Task: estimate the PBE+D3 result for B2 ScPt (space group Pm-3m).
Answer: energy of formation -1.24 eV per atom
In the lab, it shows a formation enthalpy of -209.6 kJ/mol.

Task: estimate the HSEsol result for CdCl2-type MnCl2.
Answer: energy of formation -1.65 eV per atom
When MnCl2 (R-3m) is measured, the formation enthalpy is -488.8 kJ/mol (298 K).

Task: estimate the BEEF-vdW, with its ensemble's spread result for α-SnS.
Answer: energy of formation -0.50 eV per atom
In experiments on SnS (Pnma), the formation enthalpy is -100 kJ/mol (298 K).

Task: estimate the DFT (PBE) result for ZrCuRbSe3 (space group Cmcm, orthorhombic).
Answer: energy of formation -1.14 eV per atom

Task: estimate the BEEF-vdW, with its ensemble's spread result for VCo3 (space group P63/mmc).
Answer: energy of formation -0.12 eV per atom

Task: estimate the SCAN result for rhombohedral CsGeI3.
Answer: energy of formation -0.90 eV per atom

Q: What does DFT (PBE) give for α-AlH3?
A: The energy of formation is 0.00 eV per atom.
In experiments on it, the formation enthalpy is -11.4 kJ/mol, or -0.02954 eV/atom (powder, calorimetry).

Task: estimate the RPBE result for Cs2HgSn3S8 (space group P212121) (remark: it relaxed far from the starting structure).
Answer: energy of formation -0.60 eV per atom

Q: What does hybrid DFT (HSE06) give for tetragonal TlS (space group I4/mcm, tetragonal)?
A: The energy of formation is -0.25 eV per atom.
In the lab, TlS (I4/mcm) shows a formation enthalpy of -52.72 kJ/mol (298 K).

Q: What does r2SCANh give for 2H-WSe2 (space group P63/mmc, hexagonal)?
A: The energy of formation is -0.63 eV per atom.
As measured, it has a formation enthalpy of -190.2 kJ/mol (298.15 K, third-law evaluation of vapour pressures at 1173-1423 K, uncertainty 10 kJ/mol, Knudsen effusion).

Task: estimate the revPBE result for SnCd2O4 (space group Pbam, orthorhombic).
Answer: energy of formation -1.17 eV per atom

Task: estimate the r2SCAN+U result for orthorhombic FeYO3 (space group Pnma, orthorhombic).
Answer: energy of formation -2.87 eV per atom

Q: What does r2SCAN+D4 give for ZrB12 (space group Fm-3m, cubic)?
A: The energy of formation is -0.24 eV per atom.

Task: estimate the BEEF-vdW result for skutterudite IrSb3.
Answer: energy of formation -0.28 eV per atom
Experiment gives it a formation enthalpy of -182 kJ/mol (powder, high-temperature direct synthesis calorimetry).

Q: What does DFT (PBE) give for D022 Al3Ti (space group I4/mmm, tetragonal)?
A: The energy of formation is -0.40 eV per atom.
When it is measured, the formation enthalpy is -34 kcal/mol.

Task: estimate the HSEsol result for Cs2NaBiCl6 (space group Fm-3m).
Answer: energy of formation -1.73 eV per atom